Simulation summary

crystal  space group  case  theory  remark  result  measured
LiTaS3  Pnma  +3% biaxial strain in the (010) plane, other dimensions held  evGW0@r²SCAN  -  calculated minimum vertical band gap 2.159 eV  -
MnCo2Sn  Fm-3m  -  PBEsol  -  average volume per atom 13 Å³/atom  volume = 13.57 Å³/atom (diffraction)
ZnTa₃  Pm3̄n  fixed Ta₃Au cell  PET-MAD-S 1.6 (machine-learned potential)  -  aggregate compressional wave velocity V_P 3.761 km s⁻¹; v_t (polycrystal) 1.934 km s⁻¹; Debye temperature Θ_D from the average sound velocity 247.5 K  -
Ni₆SiGe  R3̄m  uniaxial strain ε = +0.5% along [0001]  PBEsol  -  density of states within about 0.4 eV of the Fermi energy 0.657 states/eV per atom; energy difference ΔE with respect to the unstrained lattice 0.224 meV per atom; longitudinal stress in uniaxial tension (+) or compression (−) 1.639 GPa  -
C₆H₁₄O₅  C2  at 3 GPa  r²SCAN+D3(BJ)  doubtful  effective mass of electrons 3.23 m₀  -
Sn₂Ni₂Np  I4/mmm  -  HSE06  -  calculated band gap 0.0 eV  -
VPt₂TeSe₅  Cm  -  PBEsol  -  aggregate compressional wave velocity V_P 3.099 km s⁻¹; v_t (polycrystal) 1.746 km s⁻¹; Debye temperature Θ_D from the average sound velocity 210.8 K  -
CoPd₆  C2/m  -  r²SCAN  -  mean bond length between the Co site and its 12 nearest neighbours 2.721 Å  -
Ni₅Fe  P6̄2m  -  SevenNet-0 (machine-learned potential)  -  arithmetic mean of the Voigt and Reuss shear moduli 69.47 GPa; E_Hill 184.7 GPa; elastic stiffness constant C11 278.3 GPa; elastic stiffness constant C12 152.6 GPa; elastic stiffness constant C13 108.9 GPa; elastic stiffness constant C33 325.1 GPa  -
Co2Cu4Al  C2/m  -3% biaxial strain in the (001) plane, other dimensions held  GAM  -  density of states within about 0.2 eV of the Fermi energy 0.722 states/eV per atom; spin polarization near the Fermi level -56.79 %; max. atomic spin moment m_s 1.342 μ_B  -
TiNbSi2As2  P4mm  -  PET-OMAD-S (machine-learned potential)  -  average volume per atom 16 Å³/atom  -
WAu5  P-62m  -  PBEsol  -  lattice parameter a 4.924 Å; unit-cell parameter c 4.755 Å; crystal density 19.44 g/cm^3; average nearest-neighbor distance 2.788 Å  -
MgGa2Te4  Fmm2  -  HSE06  -  calculated band gap 1.4 eV  -
Al₂B₄SbAs₅  Cm  -  PBEsol  -  density of states within about 0.4 eV of the Fermi energy 0.157 states/eV per atom  -
InAlTeSe2  Cm  on the lattice of InAlTeS2  rVV10  -  effective mass of electrons 0.11 m₀  -
C₆H₁₀Cl₄N₄Pt  P1̄  at 1.5 GPa  HSE06+D3  -  maximum first-shell bond length around chlorine 2.295 Å; volumetric change -9.022 %  -